{"compound": "titanium aluminide (TiAl)", "space_group": "P-6m2, No. 187", "system": "external pressure of 8 GPa", "method": "SevenNet-0 (machine-learned potential)", "remark": "without LO-TO splitting", "maximum zone-center phonon frequency (no LO-TO splitting) [cm-1]": 269}
{"compound": "La₂O₆ScTi", "space_group": "P4/mmm, No. 123", "system": "external pressure of 8 GPa", "method": "GGA-PBEsol", "density of electronic states g(E) within roughly 0.2 eV on either side of the Fermi level [states/eV per atom]": 0.383}
{"compound": "wurtzite indium arsenide", "method": "PBEsol+D3(BJ)", "mean atomic volume [A^3/atom]": 27.9, "measured": "InAs (F-43m): volume 27.79 Å³/atom (diffraction)"}
{"compound": "cubic tungsten trioxide", "system": "-4.5% axial strain in the [001] direction", "method": "vdW-DF-cx", "min. optical phonon freq. at Γ (imag. as negative) [cm-1]": -349.3}
{"compound": "CuLa₂P₂Se", "space_group": "P-6m2, No. 187", "method": "DFT-LDA", "density of electronic states g(E) within roughly 0.2 eV on either side of the Fermi level [states/eV per atom]": 0.826}
{"compound": "neodymium dioxide (NdO₂)", "space_group": "Fm-3m, No. 225", "system": "external pressure of 4 GPa", "method": "GGA-PBEsol", "net magnetic moment μ [Bohr magnetons per atom]": 0.67}
{"compound": "BaHfO₆Ti₂", "space_group": "R32, No. 155", "system": "external pressure of 6 GPa", "method": "GGA-PBE", "net magnetic moment μ [Bohr magnetons per atom]": 0.13}
{"compound": "GeO₃Zr", "space_group": "Pnma, No. 62", "method": "GGA-PBEsol", "reciprocal of the direction-averaged inverse hole effective mass [m_0]": 1.706}
{"compound": "cobalt chromate (CoCrO₄)", "space_group": "Pnma, No. 62", "system": "shear strain of +1.5% between the [001] and [100] directions", "method": "GGA-PBEsol", "maximum atom-resolved spin moment [μ_B]": 0.605, "E_strain [meV atom⁻¹]": 0.391, "shear stress [GPa]": 0.859}
{"compound": "Al₂CaHfO₆", "space_group": "Pmma, No. 51", "system": "Pmma configuration, 67% heteroatomic pairs", "method": "SevenNet-0 (machine-learned potential)", "mean atomic volume [A^3/atom]": 10.1}
{"compound": "AlP₃Sc₂", "space_group": "P-6m2, No. 187", "system": "external pressure of 5 GPa", "method": "r²SCAN+rVV10", "calculated electronic band gap [eV]": 0.00}
{"compound": "CoGePt₃Si₃", "space_group": "Pm, No. 6", "system": "biaxially strained by -1% in the (001) plane", "method": "GGA-PBEsol", "density of electronic states g(E) within roughly 0.2 eV on either side of the Fermi level [states/eV per atom]": 0.280, "E_strain [meV atom⁻¹]": 2.921, "average in-plane stress (tensile positive) [GPa]": -3.210}
{"compound": "La₂O₆PtV", "space_group": "P4/mmm, No. 123", "method": "GGA-PBEsol", "density of electronic states g(E) within roughly 0.2 eV on either side of the Fermi level [states/eV per atom]": 0.473, "spin polarization near the Fermi level [%]": 72.12}
{"compound": "IrPdSi₂", "space_group": "Pmn2₁, No. 31", "method": "r²SCAN", "calculated electronic band gap [eV]": 0.00}
{"compound": "B₂NP", "space_group": "P3m1, No. 156", "method": "GFN1-xTB (tight binding)", "mean atomic volume [A^3/atom]": 9.0}
{"compound": "PtAuNi2Si2", "space_group": "P3m1", "method": "revPBE", "density of electronic states g(E) within roughly 0.2 eV on either side of the Fermi level [states/eV per atom]": 0.357}
{"compound": "BGaP₂", "space_group": "P3m1, No. 156", "system": "+2% equibiaxial strain in (0001), other strain components zero", "method": "SevenNet-0 (machine-learned potential)", "E_strain [meV atom⁻¹]": 8.377, "average in-plane stress (tensile positive) [GPa]": 4.149}
{"compound": "lanthanum tantalate (LaTaO₄)", "space_group": "P-4m2, No. 115", "system": "at the lattice parameters of LuTaO₄", "method": "GGA-PBEsol", "mean NN distance [angstrom]": 2.137}
{"compound": "HfN₂Zr", "space_group": "R-3m, No. 166", "method": "DFT-LDA", "mean atomic volume [A^3/atom]": 11.4}
{"compound": "CsLiNb₂O₆", "space_group": "P4/mmm, No. 123", "method": "MACE-MPA-0 (machine-learned potential)", "mean atomic volume [A^3/atom]": 13.6}
{"compound": "zinc-blende vanadium nitride", "space_group": "F-43m, No. 216", "method": "r²SCAN", "remark": "not the ground state", "density of electronic states g(E) within roughly 0.2 eV on either side of the Fermi level [states/eV per atom]": 1.111, "mean Fermi velocity ⟨vF⟩ [10⁵ m/s]": 2.106, "spin polarization near the Fermi level [%]": 70.33, "maximum atom-resolved spin moment [μ_B]": 1.269}
{"compound": "magnesium metavanadate (MgV₂O₆)", "space_group": "C2/m, No. 12", "method": "HSE03", "calculated lowest direct bandgap [eV]": 3.955}
{"compound": "Cu₃NiPt", "space_group": "R3m, No. 160", "system": "biaxially strained by +3% in the (0001) plane", "method": "PET-OMat-S (machine-learned potential)", "E_strain [meV atom⁻¹]": 20.76, "average in-plane stress (tensile positive) [GPa]": 8.087}
{"compound": "CdHfRb₂Se₄", "space_group": "P-6m2, No. 187", "method": "PET-OMAD-S (machine-learned potential)", "min. optical phonon freq. at Γ (imag. as negative) [cm-1]": 22.20}